Calculated properties

1. SbNS2Cl6 (space group Immm): r2SCAN+rVV10 total magnetic moment per atom 0.00 μB/atom
2. Cs2P3 (space group Fmmm): HSE calculated minimum direct band gap 1.43 eV
3. EuB$_6$ (space group Pm$\bar{3}$m): GGA-PBE cell volume per atom 10.2 Å^3/atom; vs experiment: volume = 10.51 Å³/atom (diffraction)
4. Ag$_2$Se (space group Pnma): r2SCAN+rVV10 cell volume per atom 19.9 Å^3/atom; vs experiment: Ag2Se (P212121): volume = 19.86 Å³/atom (290 K, diffraction)
5. La2Ru2Br (space group Amm2), no spin: r2SCAN+rVV10 theoretical density 6.90 g/cm3, crystal binding energy relative to isolated atoms 5.46 eV/atom, DOS(E$_F$) 0.635 per eV per atom
6. TiOF2 (space group P3121): GGA-PBE cell volume per atom 14.3 Å^3/atom
7. Lu2HfO5 (space group Cc): r²SCAN theoretical density 9.25 g/cm3, formation energy ΔE$_{cp}$ relative to the most competing phases 66 meV atom⁻¹, crystal binding energy relative to isolated atoms 7.44 eV/atom
8. ThMnCoSb2 (space group I4/mmm): r²SCAN theoretical density 9.27 g/cm3, formation energy ΔE$_{cp}$ relative to the most competing phases 200 meV atom⁻¹, crystal binding energy relative to isolated atoms 4.21 eV/atom, DOS(E$_F$) 0.35 per eV per atom